Q: What does rVV10 give for α-N in Pa-3 (at 2 GPa)?
A: The calculated smallest valence-to-conduction band gap at the same k-point is 6.747 eV.
Experiment gives N2 (Pa-3) an optical gap of 8.5 eV (film, 6 K, VUV absorption).

Task: estimate the PET-OMAD-S (machine-learned potential) result for Sr2HgGe in Fm-3m.
Answer: polycrystalline P-wave velocity 3.252 km/s, speed of sound (shear waves, polycrystal) 1.956 km/s and θD^el 210.5 K

Task: estimate the r2SCAN meta-GGA result for PbSiTeO6 in P312.
Answer: lowest zone-centre optic mode frequency (negative when imaginary) 81.59 cm⁻¹, direction-averaged optical dielectric constant 3.919, long-wavelength index of refraction (isotropic average) 1.980 and birefringence Δn (ne − no) -0.004

Task: estimate the optB88-vdW result for CrSn2 in I4/mmm.
Answer: B0 98 GPa

Task: estimate the DFT (PBEsol) result for RbGaBr2Cl in P-1.
Answer: CBM effective mass 0.80 m_0

Q: What does DFT (PBEsol) give for Tl3InP2Sb2 in C2 (remark: without LO-TO splitting)?
A: The highest Γ-point phonon frequency is 296 cm⁻¹.

Task: estimate the rev-vdW-DF2 result for MoWAl in I4mm.
Answer: cell volume per atom 15.6 Å³ per atom

Q: What does HSE06 hybrid DFT give for Co2Ni3Ag in P4/mmm (+1.5% biaxial strain in (001), no Poisson relaxation)?
A: The calculated energy gap is 0.00 eV.

Task: estimate the HSE06 hybrid DFT result for SrCu2Al9 in P6/mmm.
Answer: formation enthalpy -0.11 eV atom⁻¹

Q: What does HSE06 hybrid DFT give for TlScF6 in R-3 (at 20 GPa)?
A: The lattice constant a is 4.757 Å, the c-axis lattice parameter is 14.06 Å, the density is 6.568 g/cc, the mean nearest-neighbour distance is 1.976 Å, the smallest first-neighbour distance of scandium is 1.959 Å and the longest Sc–X distance (X = first-shell neighbor) is 1.959 Å.

Q: What does HSE06+BSE give for LiNbO3-type MgTiO3 in R3c (-1% uniaxial strain along [0001])?
A: The binding energy of the first direct exciton is 0.846 eV, the energy of the first bright exciton is 4.488 eV and the real part of the complex refractive index at 589 nm with excitonic effects is 2.303.
In experiments on unstrained MgTiO3 (geikielite (hexagonal), R-3), the refractive index is 2.19 (mean index).

Q: What does r2SCAN meta-GGA give for NaSr2LiCl6 in R3 (remark: without LO-TO splitting)?
A: The highest Γ-point phonon frequency is 223 cm⁻¹.

Q: What does r2SCAN+SOC give for MgGaAlSeS2Te in P1 (+1.6% biaxial strain in (001), no Poisson relaxation)?
A: The calculated energy gap is 2.40 eV.

Q: What does HSEsol give for Bi2Te3-type In2Te3 in R-3m?
A: The calculated energy gap is 0.00 eV.
As measured, In2Te3 (F-43m) has a band gap of 1.0 eV (298 K).

Q: What does DFT (PBEsol) give for Ta4Ru3Al in P4/mmm?
A: The formation enthalpy is -0.23 eV atom⁻¹.

Task: estimate the DFT-LDA result for La2PdCuGe2 in P-6m2 (at 6 GPa).
Answer: D(E) averaged from about 0.2 eV below to about 0.2 eV above EF 0.693 states/eV per atom

Task: estimate the DFT (PBEsol) result for NaTlS in P3m1.
Answer: θD^el 135.3 K

Task: estimate the DFT (PBEsol) result for LuScTi4Co6 in I4/mmm.
Answer: lowest zone-centre optic mode frequency (negative when imaginary) 80.63 cm⁻¹

Q: What does DFT (PBEsol) give for ThCr2Si2-type GdIr2Si2 (+2% biaxial strain in (001), no Poisson relaxation)?
A: The D(E) averaged from about 0.4 eV below to about 0.4 eV above EF is 0.398 states/eV per atom, the Γ-point frequency of the computational cell's topmost phonon branch is 462.3 cm⁻¹, the maximum site-projected spin moment is 7.013 Bohr magnetons, the ΔE vs. the undeformed cell is 18.28 meV atom⁻¹ and the half-trace of the in-plane stress tensor (compression negative) is 8.523 GPa.

Task: estimate the r2SCAN meta-GGA result for Y6Si3Te2S in C2/m.
Answer: density 4.847 g/cc, mean nearest-neighbour distance 2.888 Å, lattice constant a 13.16 Å, lattice parameter b 5.942 Å, c-axis lattice parameter 8.349 Å and interaxial angle β in the conventional cell 108.2 degrees

Task: estimate the DFT (PBEsol) result for Sr2Ag2PAs in Amm2.
Answer: calculated energy gap 0.00 eV

Task: estimate the HSE06 hybrid DFT result for BaPb2Te3 in P-3m1.
Answer: calculated smallest valence-to-conduction band gap at the same k-point 1.773 eV

Task: estimate the r2SCAN meta-GGA result for Ag2ScSn in P4/mmm.
Answer: density 7.919 g/cc, mean nearest-neighbour distance 2.992 Å, lattice constant a 4.231 Å, c-axis lattice parameter 4.443 Å and ⟨d⟩ from the Ag site to its 12 NNs 3.043 Å

Q: What does PBEsol+D3(BJ) give for Cs2PbZn2Se3S in Cm?
A: The CBM effective mass is 0.48 m_0.